* Ba<sub>2</sub>ZrTiS<sub>6</sub> (Pmm2): LDA calculated band gap 0.00 eV
* SrCaF4 (Fd-3m): PBEsol density 3.848 g/cm³, mean distance to the nearest neighbour 2.391 Å, lattice constant a 11.20 Å
* TiW<sub>2</sub>CN<sub>2</sub> (P-6m2): PBEsol formation energy -0.91 eV/atom
* Ti (Im-3m): SevenNet-l3i5 (machine-learned potential) (remark: doubtful: the cell is unstable against strain in DFT) shear modulus (Hill average) 7.95 GPa, Young's modulus (Hill average) 23.25 GPa, elastic constant C11 108.8 GPa, elastic constant C12 98.29 GPa, elastic constant C44 10.49 GPa, Poisson's ratio (Hill average) 0.462 [experiment: shear modulus 15.3 GPa (β (bcc), 1273 K, average computed from measured single-crystal constants); Ti (P63/mmc): Poisson's ratio 0.35 (298 K); Ti (hcp, P63/mmc): Young's modulus 116 GPa]
* Sc<sub>6</sub>InN<sub>7</sub> (R-3m): PBEsol lattice constant a 3.188 Å, lattice constant c 54.35 Å, density 5.026 g/cm³, mean distance to the nearest neighbour 2.242 Å, shortest distance from In to its first shell of neighbours 2.298 Å, longest distance from In to its first shell of neighbours 2.298 Å
* bct Sn (I4/mmm): WC bulk modulus 53 GPa [experiment: bulk modulus 56.65 GPa (body-centered tetragonal, high-pressure phase, extrapolated to zero pressure, diamond anvil XRD)]
* Ag<sub>3</sub>PS<sub>3</sub> (R3c), keeping the Ag<sub>3</sub>AsS<sub>3</sub> lattice: HSE06@PBE calculated smallest direct gap 2.701 eV
* HfTaCN (P3m1): PBE formation energy -0.71 eV/atom
* AlN, uniaxially strained by +1.6% along [11-20]: PBEsol energy relative to the unstrained cell 2.520 meV/atom, uniaxial stress, positive in tension 4.870 GPa
* Sm<sub>3</sub>YFe<sub>8</sub>P<sub>8</sub> (P4/mmm): PBE formation energy -1.01 eV/atom
* PbZnSSe (R3m): PBEsol density 7.234 g/cm³, mean distance to the nearest neighbour 2.660 Å, lattice constant a 3.888 Å, lattice constant c 20.18 Å, mean distance from the Zn site to its 6 nearest neighbours 2.649 Å
* SiPb (I-4m2), on the lattice of SiSn: r2SCAN density of states within about 0.2 eV of the Fermi level 0.380 states/eV per atom, mean Fermi velocity 13.31 10⁵ m/s
* In2GeSiO7 (Cm): PBE (remark: doubtful) hole mass (harmonic mean over directions) 2.257 m_e
* LaAlS<sub>3</sub> (I-4m2): PBEsol formation energy -1.48 eV/atom
* GaAlInN3 (P3m1): PBEsol bulk modulus 219 GPa
* galena (PbS) (Fm-3m): r2SCAN volume 26.4 Å³/atom [experiment: volume 25.86 Å³/atom (120 K, diffraction)]
* PbGe<sub>2</sub>Se<sub>3</sub> (Immm): r2SCAN (remark: doubtful: the gap is so narrow that the bands may be crossed or inverted) calculated smallest direct gap 0.145 eV
* TaSbO<sub>5</sub> (Pm): PBE0 calculated band gap 3.60 eV
* ordered CdS<sub>0.5</sub>Se<sub>0.5</sub> (P4/mmm), uniaxially strained by +1.6% along [001]: PBEsol lattice constant a 3.889 Å, lattice constant c 5.621 Å, density 6.560 g/cm³, mean distance to the nearest neighbour 2.750 Å, shortest distance from Se to its first shell of neighbours 2.750 Å, longest distance from Se to its first shell of neighbours 2.811 Å
* HGaO<sub>2</sub> (P2<sub>1</sub>3): PBE calculated smallest direct gap 2.442 eV [experiment: HGaO2 (Pnma): band gap 4.9 eV (nanostructure, UV-vis absorption)]
* PbAl<sub>2</sub>ZrO<sub>6</sub> (I-42m): r2SCAN electron effective mass 0.97 m_e
* TiSi2-type TiGe<sub>2</sub>: r2SCAN volume 15.8 Å³/atom [experiment: volume 15.97 Å³/atom (diffraction)]
* AgAlOSe (Pmm2), under 0.5 GPa: PBE+D3(BJ) (remark: doubtful) density of states within about 0.2 eV of the Fermi level 0.129 states/eV per atom
* BiSbSe<sub>3</sub> (Pnma): r2SCAN+rVV10 (remark: doubtful: it includes the strain energy of another functional's geometry) formation energy -0.35 eV/atom